DFT results

When rhombohedral Hf3 Ru4 Zn1 (R-3m) is calculated with GGA-PBEsol (remark: without LO-TO splitting), the highest Γ-point phonon frequency is 204 cm^-1.
When tetragonal Al1 Co3 W2 (P4/mmm) is calculated with PBEsol+SOC, the mean density of states in a window of roughly ±0.2 eV centred on EF is 0.507 states/eV per atom.
When monoclinic Cl6 In1 K4 Tl1 (C2/m) is calculated with HSE, the computed direct gap Eg,dir is 4.328 eV.
We ran MACE-MPA-0 (machine-learned potential) on Sc2VAsO8 (I-4) (-1% uniaxial strain along [001]) and found that its volume per atom is 10.7 Å^3/atom.
When orthorhombic Au2 P1 Rb1 Se4 (I222) ((001) biaxial strain, ε = +0.75%) is calculated with PET-MAD-S 1.6 (machine-learned potential), the E(ε) − E(0) is 0.506 meV/atom and the ⟨σ∥⟩ (tension positive) is 0.369 GPa.
We ran SCAN on trigonal Al3 As1 In1 Sb3 (P3m1) and found that its CBM effective mass is 0.08 mₑ.
When tetragonal Cr1 Fe1 Ta2 (P42/mmc) is calculated with GGA-PBEsol, the mean density of states in a window of roughly ±0.4 eV centred on EF is 0.755 states/eV per atom, the spin polarisation in the vicinity of the Fermi level is 12.19 %, the maximum atom-resolved spin moment is 0.378 Bohr magnetons and the energy relative to the Fm-3m ordering is 7.614 meV/atom.
When rhombohedral Cd5 S1 Se1 Te3 (R3m) is calculated with GGA-PBEsol, the volume per atom is 31.0 Å^3/atom.
We ran PET-OMat-S+D3(BJ) (machine-learned potential) on orthorhombic Se (selenium) (C2221) (+1% axial strain along [100] at fixed cross-section) (remark: doubtful: it relaxed to a cell whose proportions differ from the given one's by over 8%) and found that its E(ε) − E(0) is 0.692 meV/atom and its uniaxial stress σ (positive in tension) is 0.659 GPa.
We ran r²SCAN on tetragonal Mg2SiO4 (magnesium orthosilicate) (I-42d) and found that its enthalpy of formation is -3.07 eV per atom. Experiment gives Mg2SiO4 (forsterite, Pnma) a formation enthalpy of -2178.5 kJ/mol (298 K).
We ran r2SCAN+D3(BJ) on face-centered cubic argon (remark: doubtful) and found that its ⟨dNN⟩ is 3.745 Å, its cell parameter a is 5.297 Å and its average Ar-site bond length (12 nearest neighbors) is 3.745 Å. Measurements on it find a = 5.312 Å (α, cF4, below 83.8 K).
We ran r2SCAN+rVV10 on monoclinic C5 Fe1 O5 (C2/c) (at 2 gigapascals) (remark: doubtful) and found that its direction-averaged hole mass mh (harmonic mean) is 5.279 mₑ.
When chalcopyrite silver aluminium telluride ((100) biaxial strain, ε = +3%) is calculated with GGA-PBEsol, the volume per atom is 30.4 Å^3/atom. As measured, unstrained AgAlTe2 (I-42d) has a volume of 29.31 Å³/atom (diffraction).
When tetragonal Br1 La1 O2 Sn1 (I4mm) is calculated with RS-DDH, the computed direct gap Eg,dir is 3.880 eV.
When rhombohedral Br6 Rb1 Ta1 (R-3m) is calculated with SCAN, the direction-averaged hole mass mh (harmonic mean) is 1.854 mₑ.
When C30H36Br2N2O4 (P-1) (at 1 GPa) is calculated with rVV10 (remark: doubtful: the cell isn't fully relaxed), the CBM effective mass is 3.09 mₑ.
When hexagonal As4 Cs1 N3 O6 (P6/mmm) is calculated with LDA, the computed direct gap Eg,dir is 3.292 eV.
When orthorhombic Au2 Fe1 In1 (Pmmm) (ε_[100] = -1.5%, uniaxial) is calculated with PET-OMat-S (machine-learned potential), the E(ε) − E(0) is 0.493 meV/atom and the uniaxial stress σ (positive in tension) is -0.561 GPa.
We ran HSE on orthorhombic IrSi (iridium monosilicide) (Pmmn) (remark: doubtful: it includes the strain energy of another functional's geometry) and found that its enthalpy of formation is -0.71 eV per atom. When IrSi (Pnma) is measured, the formation enthalpy is -127.6 kJ/mol, or -0.6612 eV/atom (powder, high-temperature mixing calorimetry).
We ran SevenNet-0 (machine-learned potential) on rhombohedral Bi1 Ga5 P2 Sb2 (R3m) and found that its volume per atom is 26.6 Å^3/atom.
When monoclinic C4H12CuN2O4 (P21/c) is calculated with HSE06+D3 (remark: doubtful), the direction-averaged hole mass mh (harmonic mean) is 4.518 mₑ.
When rhombohedral Ga4 N3 P1 (R3m) is calculated with GGA-PBEsol, the volume per atom is 13.3 Å^3/atom.
When tetragonal Au5 Mn1 Sb1 (P4/mmm) is calculated with GGA-PBEsol, the second-order elastic constant C44 is 32.42 GPa, the Voigt-Reuss-Hill Poisson ratio ν_VRH is 0.400, the longitudinal wave velocity of the polycrystalline aggregate is 3.283 km/s, the vt (polycrystal) is 1.342 km/s and the θD from elastic constants is 169.8 K.
We ran SevenNet-l3i5 (machine-learned potential) on monoclinic Co1 Fe9 Pt2 (C2/m) and found that its wavenumber of the lowest-lying optical phonon at the Brillouin zone centre (negative if imaginary) is 23.59 cm^-1.
We ran MACE-MPA-0 (machine-learned potential) on tetragonal As2 Pt4 Sb2 Zr3 (I-42m) and found that its K0 is 113 GPa.
We ran GGA-PBEsol on tetragonal Li2 Mn1 Se4 Si1 (I-42m) (remark: doubtful) and found that its direction-averaged hole mass mh (harmonic mean) is 0.705 mₑ.
When cubic N8 Sn1 Zr5 (F-43m) is calculated with HSE, the K0 is 216 GPa.
We ran mTASK on tetragonal Ba1 Bi1 Sr1 (I4/mmm) (constrained to the SrBaSb lattice) and found that its mean density of states in a window of roughly ±0.2 eV centred on EF is 0.289 states/eV per atom.
We ran GGA-PBEsol on monoclinic Al1 N2 Sc1 (C2/m) and found that its volume per atom is 9.9 Å^3/atom.
When HfW2O8 (P-3m1) (+2% biaxial strain in the (0001) plane, other dimensions held) is calculated with rev-vdW-DF2, the ⟨dNN⟩ is 1.816 Å, the shortest O–neighbor distance in the first coordination shell is 1.741 Å and the maximum first-shell O–neighbour separation r_max is 1.821 Å.
We ran B3PW91 on tetragonal Cl5 Rb2 Tl1 (I4mm) and found that its computed bandgap is 3.77 eV.
We ran GGA-PBEsol on tetragonal O2 Pb2 Se2 Zr1 (I4/mmm) and found that its CBM effective mass is 0.26 mₑ.